Simulation summary

Calculations on yttrium orthoaluminate in R-3c with PET-MAD-S 1.6 (machine-learned potential) (remark: without LO-TO splitting) yield a highest phonon wavenumber at q = 0 (without LO–TO splitting) of 774 cm^-1.
Calculations on La2LuAlO6 in C2/m with MACE-MPA-0+D3(BJ) (machine-learned potential) (remark: without LO-TO splitting) yield a highest phonon wavenumber at q = 0 (without LO–TO splitting) of 693 cm^-1.
Calculations on CaSnHf2O6 in Amm2 with SevenNet-l3i5 (machine-learned potential) (remark: without LO-TO splitting) yield a highest phonon wavenumber at q = 0 (without LO–TO splitting) of 739 cm^-1.
Calculations on wurtzite indium antimonide ((0001) biaxial strain, ε = +2%) with DFT (LDA) (remark: without LO-TO splitting) yield a highest phonon wavenumber at q = 0 (without LO–TO splitting) of 172 cm^-1. Experimentally, unstrained InSb (zinc blende, F-43m) has a highest zone-centre phonon of 180 cm⁻¹ (Raman spectroscopy).
With SevenNet-0+D3(BJ) (machine-learned potential), we obtain for ordered ScSbSe0.5Te2.5 in R3m (remark: without LO-TO splitting) a highest phonon wavenumber at q = 0 (without LO–TO splitting) of 219 cm^-1.
Calculations on MoNbTaP3 in P3m1 with PET-OMat-S (machine-learned potential) (remark: without LO-TO splitting) yield a highest phonon wavenumber at q = 0 (without LO–TO splitting) of 412 cm^-1.
With DFT-PBE, we obtain for zinc-blende Si0.5Ge0.5 (remark: without LO-TO splitting) a highest phonon wavenumber at q = 0 (without LO–TO splitting) of 403 cm^-1. Experimentally, Si0.5Ge0.5 (diamond-type random alloy, Fd-3m) has a highest zone-centre phonon of 490 cm⁻¹ (film, 300 K, Raman scattering).
With DFT (LDA), we obtain for boron nitride in Fmm2 ((010) biaxial strain, ε = +4.5%) (remark: without LO-TO splitting) a highest phonon wavenumber at q = 0 (without LO–TO splitting) of 1176 cm^-1. Measurements on unstrained BN (hexagonal, AA' stacking, P63/mmc) find a highest zone-centre phonon of 1366 cm⁻¹ (Raman spectroscopy).
With SevenNet-0 (machine-learned potential), we obtain for HfSiC2 in P63mc (remark: without LO-TO splitting) a highest phonon wavenumber at q = 0 (without LO–TO splitting) of 795 cm^-1.
Calculations on Li2NbBiO6 in R-3 (-1% biaxial strain in the (11-20) plane) with DFT-PBEsol (remark: without LO-TO splitting) yield a highest phonon wavenumber at q = 0 (without LO–TO splitting) of 763 cm^-1.
Calculations on Sn2CGe in P3m1 with PET-OMat-S (machine-learned potential) (remark: without LO-TO splitting) yield a highest phonon wavenumber at q = 0 (without LO–TO splitting) of 482 cm^-1.
With GFN1-xTB (tight binding), we obtain for NaCl-type silver iodide (remark: without LO-TO splitting) a highest phonon wavenumber at q = 0 (without LO–TO splitting) of 52 cm^-1. In the lab, AgI (P63mc) shows a highest zone-centre phonon of 112 cm⁻¹ (nanostructure, Raman scattering).
Calculations on HfZrTiO6 in P3m1 with SevenNet-0 (machine-learned potential) (remark: without LO-TO splitting) yield a highest phonon wavenumber at q = 0 (without LO–TO splitting) of 615 cm^-1.
Calculations on fluorite-type SnO2 in Fm-3m (on the lattice of ZrO2) with PET-OMat-S (machine-learned potential) (remark: without LO-TO splitting) yield a highest phonon wavenumber at q = 0 (without LO–TO splitting) of 519 cm^-1. When unstrained SnO2 (rutile, P42/mnm) is measured, the highest zone-centre phonon is 779.2 cm⁻¹ (powder, Raman).
With revTPSS, we obtain for InB3P4 in P-43m (remark: without LO-TO splitting) a highest phonon wavenumber at q = 0 (without LO–TO splitting) of 641 cm^-1.
Calculations on ordered Sn0.5Ge0.5O2 in Cmmm with DFT-PBEsol (remark: without LO-TO splitting) yield a highest phonon wavenumber at q = 0 (without LO–TO splitting) of 773 cm^-1.
With DFT (LDA), we obtain for AlTlPAs in P3m1 (remark: without LO-TO splitting) a highest phonon wavenumber at q = 0 (without LO–TO splitting) of 381 cm^-1.
Calculations on GeSi5C6 in P3m1 with DFT-PBE (remark: without LO-TO splitting) yield a highest phonon wavenumber at q = 0 (without LO–TO splitting) of 908 cm^-1.
Calculations on AgLi2Sb in Fm-3m with DFT (LDA) (remark: doubtful: differences from other cells or methods may come from unequal k-meshes, smearings or other settings; without LO-TO splitting) yield a highest phonon wavenumber at q = 0 (without LO–TO splitting) of 333 cm^-1.
Calculations on PbRh4As in R-3m with PET-OMat-S (machine-learned potential) (remark: without LO-TO splitting) yield a highest phonon wavenumber at q = 0 (without LO–TO splitting) of 279 cm^-1.
Calculations on TlCuSnN2 in P-4m2 with PET-OMat-S (machine-learned potential) (remark: without LO-TO splitting) yield a highest phonon wavenumber at q = 0 (without LO–TO splitting) of 464 cm^-1.
Calculations on CuH4NiO4 in P-1 with rVV10 (remark: without LO-TO splitting) yield a highest phonon wavenumber at q = 0 (without LO–TO splitting) of 3562 cm^-1.
With DFT-PBEsol, we obtain for Al3P2As in P3m1 (remark: without LO-TO splitting) a highest phonon wavenumber at q = 0 (without LO–TO splitting) of 434 cm^-1.
With PET-OMAD-S (machine-learned potential), we obtain for ordered GaSb0.25As0.75 in P-43m (remark: without LO-TO splitting) a highest phonon wavenumber at q = 0 (without LO–TO splitting) of 245 cm^-1.